DFT results

According to LDA, hexagonal Ta2NbN3 (P-6) (+1% (10-10) biaxial strain, out-of-plane dimension fixed) (remark: doubtful) has a mean density of states in a window of roughly ±0.2 eV centred on EF of 0.112 states/eV per atom.

At the PBE level, cubic palladium monogermanide (P213) shows a mean density of states in a window of roughly ±0.2 eV centred on EF of 0.322 states/eV per atom.

According to PBE, tetragonal ditantalum silicide (I4/mcm) has a mean density of states in a window of roughly ±0.2 eV centred on EF of 0.548 states/eV per atom.

According to r2SCAN+D3(BJ), hexagonal CdSnSeTe (P-6m2) has a mean density of states in a window of roughly ±0.2 eV centred on EF of 0.160 states/eV per atom.

At the r²SCAN level, Nb4IrCu3 (P4/mmm) shows a mean density of states in a window of roughly ±0.2 eV centred on EF of 0.692 states/eV per atom.

According to PBEsol, trigonal Ge3SiC2 (P3m1) (at 0.5 GPa) has a mean density of states in a window of roughly ±0.2 eV centred on EF of 0.297 states/eV per atom.

At the PBE level, tetragonal PtNiGa2 (P4/mmm) (under biaxial strain of +2.4% in the (001) plane) shows a mean density of states in a window of roughly ±0.2 eV centred on EF of 0.499 states/eV per atom.

At the PBEsol level, Ta2Nb3N5 (Cm) (+2% biaxial strain in the (001) plane) shows a mean density of states in a window of roughly ±0.2 eV centred on EF of 0.073 states/eV per atom.

According to PBE, α-tin (under uniaxial strain of +3% in the [111] direction, other dimensions fixed) has a mean density of states in a window of roughly ±0.2 eV centred on EF of 0.078 states/eV per atom.

At the PBE level, hexagonal TaNbC2 (P-6m2) shows a mean density of states in a window of roughly ±0.2 eV centred on EF of 0.450 states/eV per atom and an average Fermi velocity of 5.910 10⁵ m/s.

According to BLYP, bcc sodium has a mean density of states in a window of roughly ±0.2 eV centred on EF of 0.421 states/eV per atom, an average Fermi velocity of 11.75 10⁵ m/s, a shear modulus (VRH average) of 3.81 GPa, an E_VRH of 10.02 GPa, a single-crystal elastic constant C11 of 11.31 GPa and a single-crystal elastic constant C12 of 7.87 GPa. Experimentally, it has a shear modulus of 1.7 GPa (295 K, acoustic), a Young's modulus of 6.8 GPa (bcc, 298 K), a C11 of 7 GPa (bcc, single crystal, 298 K) and a C12 of 6.1 GPa (bcc, single crystal, 298 K).

According to PBEsol, dyscrasite (Ag3Sb) (Pmm2) (uniaxial [100] strain of -1.6%) has a mean density of states in a window of roughly ±0.2 eV centred on EF of 0.277 states/eV per atom, an average Fermi velocity of 9.312 10⁵ m/s, an E(ε) − E(0) of 1.253 meV/atom and a tension-positive uniaxial stress of -1.344 GPa.

At the PBEsol level, tetragonal dimanganese arsenide (P4/nmm) (spins antiparallel between neighbouring (110) planes) shows a mean density of states in a window of roughly ±0.2 eV centred on EF of 0.676 states/eV per atom, a spin polarization ratio near the Fermi energy of 30.34 %, a highest spin magnetic moment among all atomic sites of 2.885 Bohr magnetons and a ΔE vs. FM start of -70.52 meV per Mn atom. Experimentally, Mn2As (Cu2Sb (C38) type, P4/nmm) has an ordered moment of 3.5 μB (for Mn, 298 K, B site, neutron diffraction).

At the PBE+D3(BJ) level, WVS4 (P-6m2) shows a mean density of states in a window of roughly ±0.2 eV centred on EF of 0.316 states/eV per atom, a spin polarization ratio near the Fermi energy of -36.16 % and a highest spin magnetic moment among all atomic sites of 0.593 Bohr magnetons.

At the LDA level, tetragonal Mn2CoPd (P4/mmm) shows a mean density of states in a window of roughly ±0.2 eV centred on EF of 0.536 states/eV per atom, an average Fermi velocity of 3.444 10⁵ m/s, a spin polarization ratio near the Fermi energy of 44.20 % and a highest spin magnetic moment among all atomic sites of 3.366 Bohr magnetons.

According to TPSS, rhombohedral TaW2N3 (R32) (under biaxial strain of +2% in the (0001) plane) has a mean density of states in a window of roughly ±0.2 eV centred on EF of 0.481 states/eV per atom.